First-principles data

compound	symmetry	system	functional	volume [Å³ per atom]	measured
K3Y4Te8	C2/m, #12	-	r2SCAN+rVV10	35	-
TlBi6NiGe4Te18	P-3m1, #164	spin polarisation off	r2SCAN+rVV10	35	-
Al31Ge2Sb15As16	P1, #1	-	HSEsol	25	-
Ba4Nb6O13	I4mm, #107	-	r2SCAN meta-GGA	14	-
InSbTe2	R-3m, #166	-	r2SCAN+rVV10	31	-
vanadium monosulfide	P6_3/mmc, #194	-	r2SCAN meta-GGA	16	volume = 14.21 Å³/atom (diffraction)
K3Ta4N8	P-4, #81	-	r2SCAN meta-GGA	20	-
ordered Hg17.5Cd0.5O19	P1, #1	-	HSE06 hybrid DFT	18	-
Ba2PdH4	P2_1/c, #14	-	r2SCAN+rVV10	18	-
Mo3Ge5	P-4n2, #118	-	r2SCAN meta-GGA	16	-
Se5S	C2, #5	-	r2SCAN+rVV10	26	-
MgVO2	R-3m, #166	-	HSE06 hybrid DFT	10	-
lanthanum gadolinium oxide	Pnma, #62	-	r2SCAN meta-GGA	16	-
Ti5O9	Cm, #8	-	r2SCAN meta-GGA	11	Ti5O9 (P-1): volume = 10.61 Å³/atom (diffraction)
Pd3AuS4	P4_2/m, #84	-	r2SCAN meta-GGA	18	-
Si3PH	P3m1	-	r2SCAN+rVV10	19	-